{"formula": "As2 Ba3 N8 O6 P4", "sg": "P-1", "xc": "r2SCAN meta-GGA", "atomic volume [Å³/atom]": 13.7}
{"formula": "Al2 Ca1 Pt1 Zn1", "sg": "I4mm", "xc": "HSE06 hybrid DFT", "atomic volume [Å³/atom]": 19.5}
{"formula": "Mn2AlGe", "sg": "I4mm", "xc": "optPBE-vdW", "atomic volume [Å³/atom]": 13.7}
{"formula": "C1 Ir1 V2", "sg": "R-3m", "xc": "DFT-LDA", "atomic volume [Å³/atom]": 11.1}
{"formula": "Rb3AuI2", "sg": "Immm", "xc": "PET-OMAD-S (machine-learned potential)", "atomic volume [Å³/atom]": 46.0}
{"formula": "S2 Zr1", "sg": "C2/m", "xc": "rVV10", "atomic volume [Å³/atom]": 23.3}
{"formula": "Ir1 Mn1 Ni1 V1", "sg": "Pmmm", "case": "uniaxially strained by +2% along [100]", "xc": "MACE-MPA-0 (machine-learned potential)", "atomic volume [Å³/atom]": 12.8}
{"formula": "Cu1 Mo1 Ni1 Ti3", "sg": "I4/mmm", "xc": "CHGNet 0.3.0 (machine-learned potential)", "atomic volume [Å³/atom]": 14.6}
{"formula": "RbNa2P", "sg": "Pmmn", "xc": "r2SCAN0", "atomic volume [Å³/atom]": 29.6}
{"formula": "Hf2WSb", "sg": "P4/mmm", "xc": "PET-OMat-S (machine-learned potential)", "atomic volume [Å³/atom]": 20.1}
{"formula": "La1 Sc4", "sg": "I4/mmm", "case": "uniaxially strained by +1.2% along [001]", "xc": "DFT-LDA", "atomic volume [Å³/atom]": 25.1}
{"formula": "ordered AgAl0.5Ga0.5S1.5Te0.5", "sg": "P1", "xc": "r2SCAN0", "atomic volume [Å³/atom]": 23.4}
{"formula": "Al1 Ga3 Sr1 Y1", "sg": "R3m", "xc": "HSE06 hybrid DFT", "atomic volume [Å³/atom]": 21.2}
{"formula": "Ba3 Nb2 O9 Sr1", "sg": "P-3m1", "case": "(10-10) in-plane biaxial strain of -3%", "xc": "r2SCAN+D3(BJ)+SOC", "atomic volume [Å³/atom]": 14.9, "expt.": "unstrained Ba3 Nb2 O9 Sr1 (P63/mmc): volume 16.33 Å³/atom (diffraction)"}
{"formula": "trigonal FeGa2S4", "xc": "r2SCAN+rVV10", "atomic volume [Å³/atom]": 18.6, "expt.": "volume 19.91 Å³/atom (diffraction)"}
{"formula": "Ra2AsI", "sg": "R-3m", "case": "-2% uniaxial strain along [11-20]", "xc": "r2SCAN meta-GGA", "atomic volume [Å³/atom]": 45.8}
{"formula": "ordered Sn0.25Si0.25Ge0.5", "sg": "Fmm2", "xc": "DFT (PBEsol)", "atomic volume [Å³/atom]": 26.2}
{"formula": "Bi2 In2 Se5", "sg": "P-3m1", "case": "(0001) in-plane biaxial strain of -4.5%", "xc": "HSE06+D3(BJ)", "atomic volume [Å³/atom]": 24.6}
{"formula": "Cs2SnCl4I2", "sg": "I4/mmm", "xc": "PET-OMAD-S (machine-learned potential)", "atomic volume [Å³/atom]": 34.9}
{"formula": "antiperovskite La3InO", "sg": "Pm-3m", "case": "under 1.5 GPa pressure", "xc": "MACE-MPA-0 (machine-learned potential)", "atomic volume [Å³/atom]": 25.4}
{"formula": "RbBa2TaO5", "sg": "Immm", "xc": "PET-OMat-S (machine-learned potential)", "atomic volume [Å³/atom]": 18.4}
{"formula": "C2 Ga1 V4 Zn1", "sg": "P-6m2", "xc": "PET-OMAD-S (machine-learned potential)", "atomic volume [Å³/atom]": 11.5}
{"formula": "Fe1 Ga2 Si1", "sg": "P63/mmc", "case": "(0001) in-plane biaxial strain of -1.2%", "xc": "r2SCAN meta-GGA", "atomic volume [Å³/atom]": 13.2}
{"formula": "W2IrRu", "sg": "P4/mmm", "xc": "HSEsol", "atomic volume [Å³/atom]": 14.4}